DFT results

* SnSc₂MgO₆ (P3̄m1): SCAN0 onset of strong absorption (10 per μm) 5.704 eV, reflectance at 589 nm 9.953 %, refractive index at 589 nm 1.922, extinction coefficient at 589 nm 0.000, refractive index at 193 nm 2.216, extinction coefficient at 193 nm 0.321
* SnCaC₂O₆ (R3̄): PBE0-1/3 onset of strong absorption (10 per μm) 6.252 eV, reflectance at 589 nm 7.518 %, refractive index at 589 nm 1.756, extinction coefficient at 589 nm 0.000, refractive index at 193 nm 2.797, extinction coefficient at 193 nm 0.664
* MgAsP (C222), +2.25% shear strain between [001] and [010]: HSE onset of strong absorption (10 per μm) 2.808 eV, reflectance at 589 nm 28.33 %, refractive index at 589 nm 3.273, extinction coefficient at 589 nm 0.087, refractive index at 193 nm 1.946, extinction coefficient at 193 nm 2.342
* FeLa₃O₆ (Cmc2₁): GW (G₀W₀@r2SCAN) onset of strong absorption (10 per μm) 5.437 eV, reflectance at 589 nm 10.61 %, refractive index at 589 nm 1.966, extinction coefficient at 589 nm 0.000, refractive index at 193 nm 2.310, extinction coefficient at 193 nm 0.424
* AlLuB₂O₆ (R3̄), +2.4% biaxial strain in the (0001) plane: TASK onset of strong absorption (10 per μm) 8.080 eV, reflectance at 589 nm 6.454 %, refractive index at 589 nm 1.681, extinction coefficient at 589 nm 0.000, refractive index at 193 nm 1.857, extinction coefficient at 193 nm 0.000
* titanite-type CaGe₂O₅ (C2/c), at 8 GPa: GGA-PBEsol onset of strong absorption (10 per μm) 4.718 eV, reflectance at 589 nm 11.60 %, refractive index at 589 nm 2.033, extinction coefficient at 589 nm 0.000, refractive index at 193 nm 2.381, extinction coefficient at 193 nm 0.492
* Rb2TlPO4 (Imm2), on the lattice of K2TlPO4: r²SCAN onset of strong absorption (10 per μm) 4.749 eV, reflectance at 589 nm 8.948 %, refractive index at 589 nm 1.854, extinction coefficient at 589 nm 0.000, refractive index at 193 nm 2.018, extinction coefficient at 193 nm 0.878
* Ca2OsBiO6 (R-3), -1% biaxial strain in the (0001) plane: HSE12 (remark: doubtful: the result may have an error that comes from the set-up or the analysis) onset of strong absorption (10 per μm) 3.280 eV, reflectance at 589 nm 17.22 %, refractive index at 589 nm 2.419, extinction coefficient at 589 nm 0.000, refractive index at 193 nm 2.025, extinction coefficient at 193 nm 0.883
* GeGaF₅ (C2/c): HSE onset of strong absorption (10 per μm) 5.850 eV, reflectance at 589 nm 5.748 %, refractive index at 589 nm 1.631, extinction coefficient at 589 nm 0.000, refractive index at 193 nm 2.061, extinction coefficient at 193 nm 0.776
* kesterite ZnCu₂GeS₄, -3% uniaxial strain along [110]: r²SCAN onset of strong absorption (10 per μm) 1.841 eV, reflectance at 589 nm 29.57 %, refractive index at 589 nm 3.093, extinction coefficient at 589 nm 0.902, refractive index at 193 nm 2.759, extinction coefficient at 193 nm 1.458 [experiment: unstrained ZnCu2GeS4 (I-4): refractive index 2.65 (at 886 nm, variable-angle spectroscopic ellipsometry)]
* Pb₃Cl₂Br₄ (P3̄m1), on the lattice of Sn3Cl2Br4: rev-vdW-DF2 onset of strong absorption (10 per μm) 3.521 eV, reflectance at 589 nm 18.97 %, refractive index at 589 nm 2.543, extinction coefficient at 589 nm 0.000, refractive index at 193 nm 1.005, extinction coefficient at 193 nm 2.093
* Sr₂OTe (P4/nmm), at 8 GPa: DFT-LDA onset of strong absorption (10 per μm) 2.778 eV, reflectance at 589 nm 22.98 %, refractive index at 589 nm 2.828, extinction coefficient at 589 nm 0.183, refractive index at 193 nm 2.059, extinction coefficient at 193 nm 1.934